r2SCAN+D4 gives tetragonal RbKHgTe (I-4m2, tetragonal) a mean high-frequency relative permittivity of 5.692, a long-wavelength index of refraction (isotropic average) of 2.386 and a birefringence (ne − no) of 0.000.

r2SCAN+D3(BJ)-ATM predicts that CaTiO3 (R-3) has a mean high-frequency relative permittivity of 4.365, a long-wavelength index of refraction (isotropic average) of 2.089 and a birefringence (ne − no) of -0.225. In experiments on CaTiO3 (Pnma), the electronic permittivity is 6 (square of refractive index). In experiments on CaTiO3 (perovskite, Pnma), the size of the birefringence is 0.017 (at 589 nm). In experiments on CaTiO3 (perovskite, orthorhombic, Pnma), the refractive index is 2.38 (at 589 nm).

PBEsol predicts that rhombohedral GaAl4Sb5 (R3m, rhombohedral) (remark: doubtful) has a mean high-frequency relative permittivity of 13.10, an orientation-averaged phonon thermal conductivity at 300 K of 29.02 W/m·K, a basal-plane (⊥ c) lattice thermal conductivity at T = 300 K of 31.55 W/m·K, a κph ∥ c at 300 K of 23.95 W/m·K, a κl,avg (300 K, no isotope scattering) of 29.50 W/m·K and a long-wavelength index of refraction (isotropic average) of 3.619.

r²SCAN gives SrAs2S4 (P1) a mean high-frequency relative permittivity of 5.991 and a long-wavelength index of refraction (isotropic average) of 2.448.

PBEsol predicts that orthorhombic K2AgSb (Cmcm, orthorhombic) has a mean high-frequency relative permittivity of 7.569 and a long-wavelength index of refraction (isotropic average) of 2.751.

r²SCAN gives trigonal InGa3P4 (P3m1, trigonal) (-1.2% biaxial strain in the (10-10) plane) (remark: doubtful) a mean high-frequency relative permittivity of 9.225 and a long-wavelength index of refraction (isotropic average) of 3.037.

PBEsol+D3(BJ) predicts that 2H-copper aluminum oxide (P6_3/mmc, hexagonal) (-1.2% biaxial strain in the (11-20) plane) has a mean high-frequency relative permittivity of 5.679 and a long-wavelength index of refraction (isotropic average) of 2.383. When unstrained CuAlO2 (R-3m) is measured, the electronic permittivity is 5.1 (single crystal, in the basal plane, fit to refractive-index dispersion from interference fringes).

r2SCAN+D3(BJ)-ATM predicts that trigonal Y2AlGaW2O12 (P-3, trigonal) has a mean high-frequency relative permittivity of 4.424, a long-wavelength index of refraction (isotropic average) of 2.103 and a birefringence (ne − no) of -0.062.

r²SCAN predicts that orthorhombic Ca2MgCdO4 (Cmmm, orthorhombic) has a mean high-frequency relative permittivity of 3.958 and a long-wavelength index of refraction (isotropic average) of 1.989.

PBEsol gives MgZn3Se4 (P-4m2) (on the lattice of MgZn3S4) a mean high-frequency relative permittivity of 6.524, a long-wavelength index of refraction (isotropic average) of 2.554 and a birefringence (ne − no) of -0.030.

r2SCAN+D3(BJ) predicts that BaHfAs2O8 (C2/m) has a mean high-frequency relative permittivity of 3.041 and a long-wavelength index of refraction (isotropic average) of 1.744.

PBEsol gives cubic Zn2SiS4 (Fd-3m, cubic) (remark: doubtful) a mean high-frequency relative permittivity of 8.620 and a long-wavelength index of refraction (isotropic average) of 2.936.

r²SCAN predicts that cubic tricalcium silicate (P-43m, cubic) has a mean high-frequency relative permittivity of 3.112, a long-wavelength index of refraction (isotropic average) of 1.764 and a birefringence (ne − no) of 0.000. In the lab, Ca3SiO5 (alite) shows a refractive index of 1.718 (at 589 nm). In the lab, Ca3SiO5 (hatrurite, R3m) shows a size of the birefringence of 0.006 (at 589 nm, approximate value, natural mineral).

PBEsol predicts that rhombohedral In3Se2SF3 (R32, rhombohedral) (remark: doubtful) has a mean high-frequency relative permittivity of 7.591 and a long-wavelength index of refraction (isotropic average) of 2.755.

r2SCAN+D3(BJ)-ATM predicts that tetragonal Sr2HfZrO6 (I4/m, tetragonal) has a mean high-frequency relative permittivity of 4.167, a long-wavelength index of refraction (isotropic average) of 2.041 and a birefringence (ne − no) of 0.027.

PBEsol predicts that Ca3SbBrCl2 (P4/mmm) has a mean high-frequency relative permittivity of 4.944 and a long-wavelength index of refraction (isotropic average) of 2.224.